| Crystal | Symmetry | Case | Functional | Remark | Result | experimental value |
|---|---|---|---|---|---|---|
| Au3AsS3 | R3c | - | DFT-PBEsol | - | elastic constant C33 51.08 GPa; elastic constant C44 13.63 GPa; highest zone-centre vibration of the computed cell 366.2 cm⁻¹; Poisson's ratio (Hill average) 0.357; longitudinal speed of sound in a polycrystal 2.420 km/s; transverse speed of sound in a polycrystal 1.142 km/s | - |
| SnSiC2 | P3m1 | Al replacing Sn (site 1 of 3), 1 in every 9 substituted | DFT-PBEsol | - | lattice constant a 3.297 Å; lattice constant c 16.39 Å; mean distance from the doped site to its 4 nearest neighbours 1.987 Å; change in volume per atom -1.651 % | - |
| manganese bismuth (MnBi) | P6_3/mmc | (11-20) slab, slab thickness = 6.3 Å | MS2 | - | net moment 1.86 μB/atom | - |
| GaInS3 | R3c | (11-20) slab, slab thickness = 12.7 Å | DFT (r2SCAN) | doubtful: the cells may differ in a second way, such as a distortion that only some of them made, so their differences needn't come from the stated change | theoretical smallest direct gap 1.829 eV | bulk GaInS3 (P61): band gap 2.73 eV (imaging spectroscopic ellipsometry) |
| aluminum chloride (AlCl3) | C2/m | 2D sheet, 1L | PET-MAD-S 1.6+D3(BJ) (machine-learned potential) | - | energy of formation -1.80 eV/atom | - |
| wurtzite zinc telluride | - | (10-10) slab, slab thickness = 3.7 Å | DFT-PBEsol | - | surface energy 0.27 J/m2 | ZnTe (F-43m): surface energy 0.56 J/m² ((110) face, fracture energy, fracture experiments) |
| zinc-blende aluminum nitride | - | (1 1 0) slab, slab thickness = 9.3 Å | PBEsol+D3 | - | theoretical smallest direct gap 2.883 eV | AlN (F-43m): smallest direct gap 5.93 eV (film, spectroscopic ellipsometry) |
| Ga2NAs | P3m1 | neutral Ga vacancy (4-fold site), cell size N_atoms = 36 | DFT-PBE | - | density of states within about 0.4 eV of the Fermi level 0.149 states/eV per atom | - |
| W2Ta2GeSi7 | Cm | As replacing Si (site 5 of 7), 14.3% As doping | DFT-PBEsol | - | density of states within about 0.4 eV of the Fermi level 0.269 states/eV per atom | - |
| ErP | Fm-3m | - | DFT-PBEsol | not the ground state | net moment 1.40 μB/atom | - |
| hafnium titanate (HfTiO4) | P2/c | (0 0 1) slab, slab thickness = 5.1 Å | hybrid DFT (HSE06) | - | electron affinity 2.69 eV | - |
| Cs2Rb | Fmmm | (010) surface, 18.9 Å film | DFT-PBE | - | work function 2.05 eV | - |
| anatase titanium dioxide | I4_1/amd | Ga replacing Ti, 1 in every 10 substituted | DFT-PBEsol | - | substitution energy 6.04 eV | - |
| Mo3WS2Se6 | P3m1 | - | DFT (LDA) | - | theoretical widest gap near the Fermi level 0.636 eV; theoretical gap between filled and empty levels 0.636 eV | - |
| Ta2O5 | Pmmn | (010) surface, 13.1 Å film | DFT-PBE | - | ionization energy 5.61 eV | - |
| HfNb3C4 | R-3m | Y substituting for Hf, 1 in 4 | DFT (r2SCAN) | - | lattice constant a 3.206 Å; lattice constant c 31.48 Å; mean distance from the doped site to its 6 nearest neighbours 2.376 Å; change in volume per atom 1.402 % | - |